Calculated properties

Zr2O (space group P-31m) (no spin) was studied in r2SCAN, where its average volume per atom equals 15.9 Å3/atom. Within r2SCAN, trigonal CaIr₂P₂ (space group P3₂21, #154) is found to have an average volume per atom of 17.8 Å3/atom. As measured, it has a volume of 17.74 Å³/atom (diffraction). Within r2SCAN, tetragonal Hf₂NbTl (space group P4/mmm, #123) is found to have an average volume per atom of 21.1 Å3/atom. Within r2SCAN, tetragonal La₉Al₃N₂ (space group P4/mmm, #123) is found to have an average volume per atom of 27.9 Å3/atom. Within r2SCAN, Fe2Co2Ga (space group R-3m) is found to have an average volume per atom of 11.7 Å3/atom. monoclinic InRhO₃ (space group P2₁/c, #14) was studied in r2SCAN, where its average volume per atom equals 11.0 Å3/atom. ScMoO4 (space group Pbcn) was studied in r²SCANh, where its average volume per atom equals 11.4 Å3/atom. Within r²SCAN+rVV10, trirutile NiTa₂O₆ is found to have an average volume per atom of 11.2 Å3/atom. Measurements on it find a volume of 11.33 Å³/atom (diffraction). Within HSE06, double perovskite Ca₂InTaO₆ is found to have an average volume per atom of 12.5 Å3/atom. Within r2SCAN, GdTl3 (space group Pm-3m) is found to have an average volume per atom of 26.8 Å3/atom. Experimentally, GdTl3 (Pm-3m) has a volume of 25.79 Å³/atom (diffraction). monoclinic Ag₂CdSnSe₃S (space group Cm, #8) was studied in r2SCAN, where its average volume per atom equals 27.1 Å3/atom. orthorhombic BiV₃O₉ (space group C222₁, #20) was studied in r2SCAN, where its average volume per atom equals 15.3 Å3/atom. Within r²SCAN+rVV10, Ge5TeSe4 (space group R3m) is found to have an average volume per atom of 23.8 Å3/atom. Within r2SCAN, triclinic Bi₈In₄Nb₃ReO₂₈ (space group P1, #1) is found to have an average volume per atom of 14.4 Å3/atom. hexagonal ordered In₀.₂₅Al₀.₇₅Te (space group P6₃mc, #186) was studied in r²SCAN+rVV10, where its average volume per atom equals 32.3 Å3/atom. NaCu15P16N32 (space group I-4) was studied in r²SCANh, where its average volume per atom equals 9.6 Å3/atom. orthorhombic Rh₂Ge (space group Pnma, #62) was studied in OFR2, where its average volume per atom equals 13.8 Å3/atom. When it is measured, the volume is 13.73 Å³/atom (diffraction). Within r2SCAN, Ba4Nb2WO12 (space group R-3m) is found to have an average volume per atom of 14.4 Å3/atom. orthorhombic Ta₃Nb₂Ru (space group Imma, #74) was studied in r2SCAN, where its average volume per atom equals 17.1 Å3/atom. Within rev-vdW-DF2, trigonal ordered GaTe₀.₅S₀.₅ (space group P3m1, #156) is found to have an average volume per atom of 31.7 Å3/atom. Within HSE06+D3, monoclinic ordered CuGaSe₀.₅S₁.₅ (space group C2, #5) is found to have an average volume per atom of 18.9 Å3/atom. Within r²SCAN+rVV10, orthorhombic Li₂C₂ (space group Immm, #71) is found to have an average volume per atom of 11.6 Å3/atom. As measured, it has a volume of 11.99 Å³/atom (diffraction). Within r2SCAN, orthorhombic Ge₂SiO₆ (space group Ibam, #72) is found to have an average volume per atom of 15.0 Å3/atom. Within r²SCAN+rVV10, Zn₂SiO₄ phase III is found to have an average volume per atom of 12.2 Å3/atom. In experiments on Zn2SiO4 (R-3), the volume is 12.52 Å³/atom (diffraction).